GaAl$_2$N$_3$ (space group I4/mmm), biaxial ε$_∥$ = -1.6%, (001) plane / PET-OMat-S (machine-learned potential) / mean atomic volume 8.7 Å^3/atom
Ba$_4$Se$_2$BrCl$_3$ (space group Cm) / PET-OMAD-S+D3(BJ) (machine-learned potential) / mean atomic volume 32.4 Å^3/atom
SnSiO$_4$ (space group Cmmm), +2% strain applied along the [001] axis / PET-OMat-S (machine-learned potential) / mean atomic volume 10.3 Å^3/atom
TiSi$_4$TaC$_6$ (space group P3m1), biaxial ε$_∥$ = -1.2%, (10$\bar{1}$0) plane / DFT (PBEsol) / mean atomic volume 11.2 Å^3/atom
Ga$_4$AlP$_2$As$_3$ (space group R3m), biaxial ε$_∥$ = +3%, (0001) plane / SevenNet-l3i5 (machine-learned potential) / mean atomic volume 23.4 Å^3/atom
V$_2$Mn (space group I4/mmm), biaxial ε$_∥$ = -1%, (110) plane / PET-OMat-S (machine-learned potential) / mean atomic volume 12.2 Å^3/atom
Sc3Pd2Ni (space group P4/mmm) / MACE-MPA-0 (machine-learned potential) / mean atomic volume 17.4 Å^3/atom
AgCuAl (space group Ama2) / PET-MAD-S 1.6 (machine-learned potential) / mean atomic volume 14.3 Å^3/atom
MoFe3 (space group I4/mmm) / DFT (r2SCAN) (remark: doubtful: it relaxed to a cell whose proportions differ from the given one's by over 8%) / mean atomic volume 12.6 Å^3/atom
Lu2Mn3NiGe4 (space group C222) / DFT (PBEsol) / mean atomic volume 15.5 Å^3/atom
Ru2Al3 (space group I4/mmm), -1% uniaxial strain along [100] / DFT (PBEsol) / mean atomic volume 13.4 Å^3/atom
NbTiMo$_2$ (space group Imm2) / hybrid DFT (HSE06) / mean atomic volume 16.1 Å^3/atom
Li2InAlSe2S2 (space group C2) / DFT (PBEsol) / mean atomic volume 22.3 Å^3/atom
Li$_2$CuRh$_3$S$_6$ (space group R$\bar{3}$) / DFT (PBEsol) / mean atomic volume 14.9 Å^3/atom
L12 CrPt3 (space group Pm-3m) / PET-OMat-S (machine-learned potential) / mean atomic volume 14.9 Å^3/atom [measured: volume 14.52 Å³/atom (diffraction)]
ScInS$_2$ (space group P6$_3$/mmc) / HSE03 / mean atomic volume 22.6 Å^3/atom